At the hybrid DFT (HSE06) level, SnC2N4 (Pn-3m) shows a theoretical bandgap of 5.13 eV.
According to r2SCAN0, Mg2TeO5 (Cmcm) has a theoretical bandgap of 5.31 eV.
At the DFT (LDA) level, TiSi3C4 (P3m1) (uniaxially strained by +2.4% along [1-100]) shows a theoretical bandgap of 0.93 eV.
According to hybrid DFT (HSE06), Ga4AlAs3Sb2 (R3m) (-1.2% isotropic strain within the (10-10) plane) has a theoretical bandgap of 0.41 eV.
At the DFT (r2SCAN) level, chalcopyrite magnesium silicon phosphide (at a pressure of 0.5 GPa) shows a theoretical bandgap of 1.60 eV. Experimentally, MgSiP2 (I-42d) at ambient pressure has a band gap of 2.2 eV.
At the HSE03 level, Hf3Si2 (P4/mbm) (-2% isotropic strain within the (110) plane) shows a theoretical bandgap of 0.00 eV.
At the PBE0 level, CsRbK2Au2Sb2 (Pm) (-1% isotropic strain within the (001) plane) shows a theoretical bandgap of 2.18 eV.
According to hybrid DFT (HSE06), Cs4ZnSb2 (R-3m) has a theoretical bandgap of 1.37 eV.
According to GLLB-SC, zirconium disulfide (P63mc) (uniaxially strained by +3.6% along [0001]) has a theoretical bandgap of 2.35 eV. Measurements on unstrained ZrS2 (P-3m1) find a band gap of 1.82 eV.
According to hybrid DFT (HSE06), CdMgO2 (P4/mmm) has a theoretical bandgap of 1.90 eV.
At the r2SCAN+rVV10 level, TaCo2Al (Fm-3m) (-0.75% biaxial strain in the (001) plane) shows a theoretical bandgap of 0.00 eV.
At the B1WC level, NiAs-type barium oxide (P63/mmc) shows a theoretical bandgap of 3.75 eV. As measured, BaO (phase not stated) has a band gap of 3.8 eV (123 to 303 K).
According to rev-vdW-DF2, Cu2TlAlSe4 (I-4) has a theoretical bandgap of 0.00 eV.
At the DFT (r2SCAN) level, barium aluminum tantalate (Fm-3m) (at a pressure of 5 GPa) shows a theoretical bandgap of 4.12 eV.
According to DFT-PBEsol, CdHgSTe (Pmm2) (+1.6% biaxial strain parallel to (001), zero out-of-plane strain) has a theoretical bandgap of 0.00 eV.
According to RS-DDH, Mg2Zn3O5 (Imm2) has a theoretical bandgap of 4.09 eV. Measurements on Zn0.6Mg0.4O (alloy, wurtzite, P63mc) find an optical gap of 4.35 eV (film, 298 K, direct-gap plot, excitonic edge, barrier layer, optical transmittance).